{"formula": "ZnO (zinc oxide)", "sg": "F-43m", "xc": "mBJ", "calculated widest gap near the Fermi level [eV]": 2.496, "calculated gap between filled and empty levels [eV]": 2.496, "observed": "band gap = 3.27 eV (zinc blende)"}
{"formula": "C2MgNa2O6", "sg": "R-3", "xc": "DFT-PBE", "mean electronic relative permittivity": 2.475, "long-wavelength refractive index (mean over directions)": 1.573, "birefringence (extraordinary less ordinary index)": -0.166, "observed": "refractive index = 1.605 (eitelite, at 589 nm, in the basal plane)"}
{"formula": "spinel nickel germanate", "case": "neutral vacancy on the oxygen sublattice (V_{O}), 28-atom supercell, elemental reference states", "xc": "WC", "remark": "doubtful: it includes the strain energy of another functional's geometry", "defect formation energy [eV]": 3.12}
{"formula": "InSbTe3", "case": "chlorine atom occupying a tellurium lattice site (Cl_{Te}) (next to 3 In and 3 Sb) in a sheet, 1 out of 12", "xc": "DFT-PBE", "work function [eV]": 4.50}
{"formula": "CuIrNi2", "sg": "Pmmm", "xc": "DFT-PBE", "density of states within about 0.2 eV of the Fermi level [states/eV per atom]": 1.390, "mean Fermi velocity [10⁵ m/s]": 2.074}
{"formula": "ordered Si1.25Ge1.75N4", "sg": "P1", "xc": "DFT-PBE", "remark": "doubtful", "energy of formation [eV per atom]": -0.48}
{"formula": "L12 Cu3Pt(111) surface", "case": "thickness t = 6.4 Å", "xc": "DFT-PBE", "remark": "doubtful: it includes the strain energy of another functional's geometry", "surface energy [J/m²]": 1.32}
{"formula": "NbRu2Ti", "sg": "Fm-3m", "xc": "PET-OMAD-S (machine-learned potential)", "energy of formation [eV per atom]": -0.46}
{"formula": "SeTe2Zn3", "sg": "I-4m2", "case": "neutral tellurium on the selenium site (Te_{Se}), 30 atoms per supercell", "xc": "DFT-PBEsol", "mean outward shift of the defect site's first shell of neighbours [Å]": 0.138, "largest shift of a host atom [Å]": 0.139}
{"formula": "wurtzite GaP", "sg": "P63mc", "case": "(11-20) surface, 9.6 Å film", "xc": "DFT-PBEsol", "mean distance to the nearest neighbour [Å]": 2.328, "distance between the film's outermost nuclei [Å]": 8.020, "shortest distance between two atoms [Å]": 2.293}
{"formula": "HfTiO4", "sg": "P2/c", "case": "Bi substituting for Ti, 16.7% Bi", "xc": "DFT (r2SCAN)", "net spin moment of the cell [μB]": 1, "largest spin moment on one atom [μB]": 0.125}
{"formula": "HfPtSSe3", "sg": "Cm", "case": "2D sheet, 4L", "xc": "DFT-PBEsol", "remark": "doubtful: the gap is so narrow that the bands may be inverted", "hole mass (harmonic mean over directions) [m_e]": 0.422}
{"formula": "CdCl2-type nickel(II) iodide", "sg": "R-3m", "case": "2D sheet, 2L", "xc": "DFT (LDA)", "remark": "not the ground state", "largest spin moment on one atom [μB]": 1.162}
{"formula": "C2Si", "sg": "P3m1", "xc": "DFT (r2SCAN)", "energy of formation [eV per atom]": 0.21}
{"formula": "FH4N phase I", "xc": "DFT (LDA)", "lattice constant a [Å]": 4.341, "lattice constant c [Å]": 7.038, "observed": "a = 4.436, c = 7.158 Å (diffraction)"}
{"formula": "2H-WSSe", "sg": "P63mc", "xc": "revTPSS", "calculated band gap [eV]": 0.80, "observed": "WSSe (P3m1): optical gap = 1.9 eV (film, 1 layer, 0 K, photoluminescence)"}
{"formula": "zinc-blende cadmium telluride", "xc": "SevenNet-l3i5 (machine-learned potential)", "bulk modulus [GPa]": 36, "observed": "bulk modulus = 42 GPa (zincblende, powder, high-pressure XRD)"}
{"formula": "IrPd(110) surface", "sg": "P4/mmm", "case": "thickness t = 5.8 Å", "xc": "DFT-PBE", "density of states within about 0.2 eV of the Fermi level [states/eV per atom]": 1.702}
{"formula": "Co2P2Sr", "sg": "I4/mmm", "case": "neutral phosphorus on the cobalt site (P_{Co}), 25 atoms per supercell", "xc": "DFT-PBEsol", "mean outward shift of the defect site's first shell of neighbours [Å]": 0.084, "largest shift of a host atom [Å]": 0.395}
{"formula": "NiPt2Te3", "sg": "C2/m", "xc": "PW91", "calculated band gap [eV]": 0.00}
{"formula": "chalcopyrite BeP2Sn", "xc": "DFT-PBE", "bulk modulus [GPa]": 73}
{"formula": "Hg3S2Se", "sg": "Cm", "xc": "DFT-PBEsol", "energy of formation [eV per atom]": -0.20}
{"formula": "B33 NiZr(001) surface", "case": "thickness t = 4.1 Å", "xc": "DFT-PBE", "density of states within about 0.2 eV of the Fermi level [states/eV per atom]": 1.101}
{"formula": "CsI3 (cesium triiodide)", "sg": "Pnma", "case": "(001) slab, thickness t = 5.0 Å", "xc": "DFT (LDA)", "ionization potential [eV]": 6.21}